At the r2SCAN level, orthorhombic RuSiAsP(010) surface in Pnma shows a surface energy σ of 1.54 J/m^2. At the r2SCAN level, rhombohedral CaPb(BO3)2 in R-3 shows a volumetric mass density of 5.20 g/cc, an energy relative to competing phases of -11 meV atom⁻¹ and an E_coh of 5.79 eV atom⁻¹. At the r²SCAN+U level, monoclinic Mg13Ni4VO18 in C2/m shows a mean atomic volume of 9.3 A^3/atom. At the r2SCAN level, rutile SnO2(110) surface in P42/mnm shows a surface energy σ of 1.35 J/m^2. At the HSE06 level, monoclinic CrW5O18 in P21 shows a calculated minimum direct energy gap of 1.16 eV. According to r2SCAN, rhombohedral ZnGaPS in R3m has an incompressibility of 82 GPa. At the r2SCAN level, ScVO3 in Pnma (remark: the magnetic order is undecided) shows a maximum magnetic moment on an individual atom of 1.48 μB, a magnetization of 0.00 T and an energy gain of the FM state over the most stable alternative spin configuration of 0.0 meV per magnetic atom. At the r2SCAN level, rhombohedral Al3As5O12(10-10) surface in R3 shows a surface energy σ of 0.44 J/m^2. At the r2SCAN level, orthorhombic Rb2O2 in Immm shows a mean atomic volume of 22.1 A^3/atom. At the r2SCAN level, Fe8B2Sb in P422 shows a maximum magnetic moment on an individual atom of 2.60 μB, a magnetization of 1.80 T, an abs((N_↑ − N_↓)/(N_↑ + N_↓)) at EF of 49 % and an energy gain of the FM state over the most stable alternative spin configuration of 92 meV per magnetic atom. At the r2SCAN level, trigonal Mn2In2Ti4N5 in P-3m1 shows an elastic shear modulus of 81 GPa and an elastic modulus of 202 GPa. According to r²SCAN+rVV10, ZnAl4As2Se4 in C222 has a mean atomic volume of 23.4 A^3/atom. According to r2SCAN, the (210) surface of half-Heusler ZrNiSn in F-43m (no spin) has a surface energy σ of 2.12 J/m^2. According to r2SCAN, the (010) surface of Ti3Ru6AlSi2 in Fddd has a WF of 4.47 eV. At the r2SCAN level, hexagonal Tb2Tc3Ga in P63/mmc shows a mean atomic volume of 18.3 A^3/atom. At the r²SCAN+rVV10 level, tetragonal NaMg23ON7F24 in P4mm shows an elastic shear modulus of 90 GPa and an elastic modulus of 215 GPa. According to r²SCAN+rVV10, triclinic NH4C4H4(CH2O2N) in P-1 has a volumetric mass density of 1.37 g/cc, an energy relative to competing phases of 43 meV atom⁻¹ and an E_coh of 4.52 eV atom⁻¹. According to r2SCAN, monoclinic SrLa2GaHf5Se3S10 in C2/m has a volumetric mass density of 5.98 g/cc, an energy relative to competing phases of 37 meV atom⁻¹, an E_coh of 5.58 eV atom⁻¹ and a total DOS at the Fermi energy of 0.27 per eV per atom. At the r2SCAN level, CaZnAsF in R-3m shows a ΔHf of -2.05 eV atom⁻¹. At the band alignment (HSE06, as a correction to r²SCAN) level, tetragonal Pb2ZrTiO6(110) surface in P4mm shows a barrier height for electron injection from GaAs (HSE06) of 1.21 eV, a HSE06 valence band offset (hole barrier) from GaAs of 0.89 eV and a HSE06 limiting barrier height from GaAs at the most stable surface of 0.89 eV. At the PBEsol ΔSCF, scaled to measurement level, tetragonal SrLaAlGeN4 in I-4 (site: Sr) shows an estimated E_abs (Ce³⁺, lowest 4f→5d) of 2.19 eV. At the r2SCAN level, orthorhombic Co2GeAs in Pmn21 shows a magnetic moment of 0.00 Bohr magnetons per atom. In experiments on LiMnO2 (I41/amd), the formation enthalpy is -836.3 kJ/mol, or -2.167 eV per atom. At the HSE06 level, tetragonal LiMnO2 in I41/amd shows a ΔHf of -2.04 eV atom⁻¹. According to r2SCAN, cubic Nb3Cr3N in Fd-3m has a maximum magnetic moment on an individual atom of 1.08 μB, a magnetization of 0.08 T and an abs((N_↑ − N_↓)/(N_↑ + N_↓)) at EF of 42 %. At the HSE06 level, SrHPO4 in P-1 shows a minimum vertical separation between the two lowest conduction bands near the CBM (HSE06, up to 5 eV) of 1.09 eV. At the r2SCAN level, rhombohedral CaInGe2Te4 in R-3m shows a ΔHf of -0.51 eV atom⁻¹. According to r²SCAN+rVV10, monoclinic Rb6Cr2Se7(201) surface in C2 (remark: may be polar) has a surface energy σ of 0.29 J/m^2. At the r2SCAN level, tetragonal SmMgGe in P4/nmm shows a ΔHf of -0.69 eV atom⁻¹. At the r2SCAN level, BaCaFeCu3As4 in Cmmm shows a magnetic moment of 0.00 Bohr magnetons per atom. According to r2SCAN, the (01-18) surface of La2CoAlO6 in R-3 (no spin) has a surface energy σ of 1.76 J/m^2. According to r²SCAN+U, monoclinic ZnFe7Si4O16 in Cm has a mean atomic volume of 11.0 A^3/atom. At the HSE06 level, trigonal DyYF6 in P321 shows a ΔHf of -4.29 eV atom⁻¹.